First-principles data

compound & space group & system & experiment & theory & remark & result \\
\hline
Ba$_6$In$_4$NOF$_{25}$ & No. 6 & - & - & r2SCAN & - & volume 15 Å³/atom \\
La$_2$AlCr$_2$N$_5$ & No. 63 & - & - & r2SCAN & - & net magnetic moment 0.6 μB/atom \\
Ti$_2$V$_3$H & No. 119 & - & - & r2SCAN & - & largest atomic moment 1.30 μB; magnetisation 0.00 T; size of the spin polarisation at Fermi level 0.00 %; lead of parallel spins over the best other order -33 meV per magnetic atom \\
(103) MnTh$_2$N$_4$ surface & No. 139 & - & - & PBEsol & - & work function 4.1 eV \\
CoNiB & Fmmm & (011) surface & - & r2SCAN & - & surface energy 2.6 J/m2 \\
gallium sesquisulfide & No. 36 & NM calculation & Ga2S3 (Cc): band gap = 3.4 eV & r²SCAN+rVV10 & - & calculated least direct gap 2.73 eV \\
K$_4$CdSbP & No. 160 & - & - & HSE06 & - & calculated band gap 1.3 eV \\
CrNb$_3$Se$_8$ & No. 160 & - & - & r²SCAN+rVV10 & - & formation energy -0.9 eV/atom \\
RuIrO$_5$ & No. 31 & - & - & r²SCAN+rVV10 & - & calculated band gap 0.0 eV \\
SrFe$_4$C$_3$ & No. 123 & double counting: fixed, bands: pbesol, kelvin: 600 & - & PBEsol+DMFT at 600 K with a fixed double counting & - & magnetic ions' share of the states at the poorer edge of the gap by DMFT, taken as 0 if there is no gap or a wide band sets it 0.00 % \\
Be2TeSe & P4/nmm & - & - & r²SCAN+rVV10 & - & formation energy -0.5 eV/atom \\
Ga$_5$BiP$_4$ & No. 31 & - & - & r²SCAN+rVV10 & - & formation energy -0.4 eV/atom \\
KSrAs & No. 129 & - & - & r2SCAN & - & relative energy of the half-Heusler form 31 meV per atom \\
silver orthovanadate & No. 5 & - & Ag3VO4 (C2/c): volume = 14.55 Å³/atom (153 K, diffraction) & r2SCAN & - & volume 15 Å³/atom \\
Fe$_2$Ti$_3$N$_3$ & No. 139 & - & - & r2SCAN & - & shear modulus 152 GPa; Young's modulus 377 GPa \\
YGaTeO$_6$ & No. 4 & - & - & r2SCAN & - & net magnetic moment 0.0 μB/atom \\
LaV$_3$SiBi & No. 38 & - & - & r2SCAN & the magnetic order is undecided & net magnetic moment 0.1 μB/atom \\
LaCr$_3$As$_3$ & No. 160 & - & - & r²SCAN+rVV10 & - & volume 20 Å³/atom \\
lithium fluoride & - & - & optical gap = 12.6 eV (lowest exciton), band gap = 13.6 eV (direct) & QSGW with the vertex & - & band gap by QSGW with the vertex 15.91 eV; least direct gap by QSGW with the vertex 15.91 eV \\
CaAg$_2$S$_2$ & No. 141 & - & - & r2SCAN & - & calculated band gap 2.2 eV \\
ErFe3B2 & P6/mmm & - & - & r2SCAN & - & shear modulus 105 GPa; Young's modulus 257 GPa \\
Zr$_3$Nb$_4$N$_8$ & No. 8 & - & - & r2SCAN & - & energy above competing phases 32 meV/atom \\
B$_5$C$_2$ & No. 62 & - & - & r2SCAN & - & volume 7 Å³/atom \\
scandium aluminate perovskite & - & - & - & r2SCAN & - & formation energy -3.6 eV/atom \\